rhombohedral LuBiO3 (No. 161); DFT (r2SCAN); volume per atom 15 Å³ per atom
rhombohedral ZnInPS (No. 160); N12; hole effective mass mh* harmonically averaged over directions 0.263 m0; Voigt–Reuss–Hill shear modulus 33.81 GPa; Young's modulus E in the Hill approximation 87.37 GPa; c11 121.8 GPa; c12 46.68 GPa
orthorhombic TiNiAl4 (No. 24); DFT (PBEsol); density of states within about 0.4 eV of the Fermi energy 0.536 states/eV per atom; total energy with respect to the F222-ordered phase -57.19 meV atom⁻¹
monoclinic TlInSn2Bi2 (No. 8); DFT (r2SCAN) (remark: doubtful: it includes the strain energy of another functional's geometry); ΔHf 0.2 eV atom⁻¹
tetragonal Ti2ZnGa (No. 123), +3.6% isotropic strain within the (001) plane; rSCAN; density of states within about 0.2 eV of the Fermi energy 0.788 states/eV per atom; avg. Fermi velocity vF 2.573 10⁵ m/s; E_strain 11.90 meV atom⁻¹; average in-plane stress (tensile positive) 3.465 GPa
rhombohedral MgTiO3 (No. 155), R32 configuration, 75% heteroatomic pairs; hybrid DFT (HSE06); energy measured from that of the R-3 ordering with an unlike-pair fraction of 25% 55.54 meV atom⁻¹
triclinic C6H5NO2 (No. 2), P = 1 GPa; M06-SX; theoretical direct band gap 4.793 eV
LaTaN2O (Fmmm), started as C2/m; hybrid DFT (HSE06); theoretical direct band gap 1.646 eV; median ħω of optical transitions 6.016 eV; energy difference ΔE with respect to the Fmmm phase 0.000 meV atom⁻¹ [measured: LaTaN2O (alloy, Imma): band gap = 2.0 eV (optical measurement)]
tetragonal Sr2Ti2Sb2OF2 (No. 139), +2.25% isotropic strain within the (001) plane; PBEsol+U; density of states within about 0.2 eV of the Fermi energy 0.399 states/eV per atom
Ni4AuAgIn6 (P2/m); BEEF-vdW; volume per atom 20 Å³ per atom
monoclinic MgGa2Se3Te (No. 5); hybrid DFT (HSE06); theoretical VBM–CBM gap 2.3 eV
ZrTi4Ir (C2/m); DFT (r2SCAN); volume per atom 17 Å³ per atom
Mn2Ta2CSi2 (I4/mmm); DFT (PBEsol); polycrystalline transverse sound velocity 3.444 km/s; Debye temperature from elastic constants 492.4 K
tetragonal Ru2Ni9As (No. 123); DFT (r2SCAN); ΔHf 0.1 eV atom⁻¹
rhombohedral In4SeS2 (No. 166); optB86b-vdW (remark: doubtful); density of states within about 0.2 eV of the Fermi energy 0.389 states/eV per atom
Zr2N2O (C2/m), +3% biaxial strain in the (100) plane; vdW-DF3-opt2; theoretical VBM–CBM gap 1.6 eV